DFT results

We ran r2SCAN+rVV10 on Rb₃K₃Se₂S₄ (space group P6̄2m) and found that its volume is 33.2 Å³/atom.

When the (100) surface of Na3Sn4S8 (space group C2/m) is calculated with DFT (r2SCAN), the adsorption energy of whole H2O in r2SCAN is -0.55 eV.

When the (210) surface of Cu8Mg4Ge4NTe15 (space group Cm) is calculated with DFT (r2SCAN), the surface energy is 0.41 J/m2.

We ran DFT (r2SCAN) on PrYMg₆ (space group R3̄m) (remark: 4f moments left out) and found that its net moment is 0.00 μB/atom.

Experimentally, La3Ga5SnO14 (P321) has a band gap of 4.6 eV (UV-vis absorption edge). We ran DD-RSH-CAM with spin-orbit coupling on langasite-type La₃Ga₅SnO₁₄ and found that its calculated band gap is 6.60 eV.

When the (001) surface plane of primitive tetragonal YRh₄B₄ is calculated with DFT (r2SCAN) (remark: on (001), nearest to Rh and Y), the energy of CH4's fragments side by side in r2SCAN is 0.38 eV.

We ran B3LYP on MgHgO₂ (space group R3̄m) and found that its calculated band gap is 3.74 eV.

In experiments on Zn3Ta2O8 (C2/c), the band gap is 4.5 eV (powder, UV-Vis diffuse reflectance). When Zn₃Ta₂O₈ (space group C2/c) is calculated with hybrid DFT (HSE06), the calculated band gap is 5.45 eV.